Computed values

BEEF-vdW gives tungsten tetraboride (No. 194) a formation energy of -0.23 eV/atom.

rVV10 predicts that molybdenum (No. 229) has a volume of 16.2 Å³/atom. In experiments on Mo (Im-3m), the volume is 15.58 Å³/atom (diffraction).

SCAN predicts that antimony telluroiodide (No. 12) has a lattice constant a of 14.271 Å, a lattice constant b of 4.265 Å, a lattice constant c of 9.496 Å and a cell angle β of 129.87 degrees. When it is measured, a = 13.698, b = 4.229, c = 9.191 Å (monoclinic, single crystal, single-crystal XRD, on the paper's own axes).

HSE06 predicts that SrCd₂Sb₂ (No. 164) has a volume of 30.6 Å³/atom. Experiment gives SrCd2Sb2 (P-3m1) a volume of 30.04 Å³/atom (diffraction).

PBE0 predicts that langbeinite thallium cadmium sulfate has a volume of 15.3 Å³/atom. In experiments on it, the volume is 14.89 Å³/atom (295 K, diffraction).

LDA predicts that chalcopyrite silver gallium sulfide has an isotropic shear modulus of 23.9 GPa, an isotropic Young's modulus of 65.3 GPa, an isotropic Poisson's ratio of 0.366, an elastic constant C11 of 104 GPa, an elastic constant C12 of 73.5 GPa and an elastic constant C13 of 70.1 GPa. When it is measured, the shear modulus is 19 GPa, the Young's modulus is 52 GPa, the Poisson's ratio is 0.37, the C11 is 87.9 GPa (chalcopyrite, Brillouin scattering), the C12 is 58.4 GPa (tetragonal, single crystal, 298 K) and the C13 is 59.2 GPa (chalcopyrite, Brillouin scattering).

SCAN predicts that colquiriite LiCAF has a volume of 11.4 Å³/atom. Experimentally, LiCaAlF6 (P-31c) has a volume of 11.63 Å³/atom (diffraction).

PBE predicts that CsCeCdSe₃ (No. 63) has a calculated least direct gap of 0.25 eV. In experiments on it, the band gap is 2.4 eV (orthorhombic).